{"compound": "orthorhombic AgCuY2", "space_group": "Amm2, no. 38", "method": "DFT-HSE06", "density of states within about 0.2 eV of the Fermi level [states/eV per atom]": 0.644, "mean Fermi velocity [10⁵ m/s]": 3.838}
{"compound": "MnPt", "space_group": "Pmma", "method": "DFT-PBEsol", "volume [Å³/atom]": 14, "observed": "MnPt (P4/mmm): volume = 14.66 Å³/atom (diffraction)"}
{"compound": "rhombohedral CCu2Sc2", "space_group": "R-3m, no. 166", "method": "DFT-PBEsol", "resistivity times mean free path, ρλ (in the basal plane) [10⁻¹⁶ Ω m²]": 15.11, "resistivity times mean free path, ρλ (along c) [10⁻¹⁶ Ω m²]": 21.07, "Poisson's ratio (Hill average)": 0.340, "longitudinal speed of sound in a polycrystal [km/s]": 5.497, "transverse speed of sound in a polycrystal [km/s]": 2.705, "elastic Debye temperature [K]": 367.2}
{"compound": "MgGa4O7", "space_group": "C2/c", "method": "DFT-r2SCAN", "hole mass (harmonic mean over directions) [m_e]": 1.387}
{"compound": "RbLiSO4", "space_group": "F-43m", "method": "WC", "calculated band gap [eV]": 5.2}
{"compound": "α-quartz silica", "system": "+1% equibiaxial strain in (0001)", "method": "DFT-PBEsol", "volume [Å³/atom]": 13, "observed": "unstrained SiO2 (P3221): volume = 12.56 Å³/atom (diffraction)"}
{"compound": "orthorhombic BrH2I3In2", "space_group": "Fmm2, no. 42", "method": "rSCAN", "calculated band gap [eV]": 1.4}
{"compound": "tetragonal Cd2InKSe4", "space_group": "I-42m, no. 121", "system": "+1% equibiaxial strain in (001)", "method": "DFT-PBEsol", "remark": "doubtful: it relaxed to a cell whose proportions differ from the given one's by over 8%", "volume [Å³/atom]": 31}
{"compound": "BaCa3S4", "space_group": "P4/mmm", "system": "at 2 GPa", "method": "DFT-HSE06", "calculated band gap [eV]": 3.1}
{"compound": "tetragonal Al2Se2Te", "space_group": "I4_1md, no. 109", "system": "at a pressure of 8 GPa", "method": "DFT-HSE06", "calculated smallest direct gap [eV]": 2.765}
{"compound": "alpha-PbO2", "space_group": "Pbcn", "system": "+1% uniaxial strain along [100], other dimensions held", "method": "HSE12+SOC", "calculated band gap [eV]": 0.8, "observed": "unstrained PbO2 (β, P42/mnm): optical gap = 1.7 eV"}
{"compound": "monoclinic Ga2PtRh3", "space_group": "P2/m, no. 10", "system": "+1% equibiaxial strain in (001)", "method": "DFT-r2SCAN", "remark": "without LO-TO splitting", "top optical phonon [cm-1]": 242}